DFT results

[r2SCAN] Ca2SnBiO6 (R3): lattice constant a = 5.744 Å, lattice constant c = 14.66 Å, density = 5.992 g/cm³, mean distance to the nearest neighbour = 2.145 Å
[r²SCAN+D3(BJ)] C16H22O8 (P-1), at 3 GPa: lattice constant a = 6.222 Å, lattice constant b = 7.245 Å, lattice constant c = 8.752 Å, density = 1.579 g/cm³, mean distance to the nearest neighbour = 1.140 Å, shortest distance from O to its first shell of neighbours = 1.210 Å [measured: C16H22O8 (P-1): a = 7.752, b = 9.354, c = 6.814 Å (293 K, X-ray diffraction, on the paper's own axes)]